Simulation summary

Crystal & Space group & Case & Functional & Formation energy [eV/atom] & experiment \\
\hline
Cs$_5$Bi$_2$ intermetallic & Ibam & - & r²SCAN & -0.47 & - \\
ordered Sn$_{0.75}$Ge$_{0.25}$O$_2$ & P3$_2$21 & - & HSE06 & -1.42 & - \\
PdIn$_3$Sn intermetallic & C222$_1$ & NM calculation & r2SCAN+rVV10 & -0.25 & - \\
BaAl$_3$Si (barium aluminum silicide) & I4mm & - & r²SCAN & -0.28 & - \\
Li$_4$Ti$_2$O$_5$ (lithium titanium oxide) & Cmmm & - & r²SCAN & -2.59 & - \\
NbPSe & Immm & - & PBEsol & -0.82 & - \\
MgIn$_2$GeN$_4$ & I-42m & - & r2SCAN+rVV10 & -0.43 & - \\
HfMn$_6$GaSn$_5$ intermetallic & P-6m2 & - & r²SCAN & -0.12 & - \\
CaCdSe2 & P4/nmm & - & HSEsol & -1.41 & - \\
CaOsSi2 & P21/m & - & r²SCAN & -0.58 & - \\
Ge$_2$Se$_3$ & P2$_1$/c & - & optB86b-vdW & -0.14 & - \\
CsNaTiO3 & Cmcm & - & HSE06 & -2.49 & - \\
Hf2ZrSi2 & P4/mbm & - & r²SCAN & -0.85 & - \\
Ti$_3$Se$_2$S$_4$ & C2/m & - & r2SCAN+D4 & -1.45 & - \\
CaPr$_2$Si$_2$ (calcium praseodymium silicide) & P4/mbm & - & r²SCAN & -0.73 & - \\
Pt3Cu4Zn & Immm & - & r²SCAN & -0.26 & - \\
Mn$_3$Co$_4$Sn intermetallic & I4/mmm & - & r²SCAN & -0.11 & - \\
Sr$_3$Ag$_2$ intermetallic & R-3 & - & r2SCAN+rVV10 & -0.21 & - \\
Zr$_2$Be$_2$Zn intermetallic & P4/mbm & - & r²SCAN & -0.27 & - \\
Y$_2$In$_2$Se (yttrium indium selenide) & R-3m & - & r²SCAN & -0.93 & - \\
Sr$_2$Ta$_5$O$_9$ (strontium tantalum oxide) & P4/mmm & - & r²SCAN & -2.82 & - \\
alpha-Pt$_2$Si & - & - & PBEsol & -0.75 & formation enthalpy -190 kJ/mol, or -0.64 eV/atom (298.15 K, calorimetry) \\
Ba4CaMg3 & Pmmm & - & r²SCAN & -0.01 & - \\
Pm$_6$HgSe$_4$ (promethium mercury selenide) & Cmcm & - & r2SCAN+rVV10 & -1.67 & - \\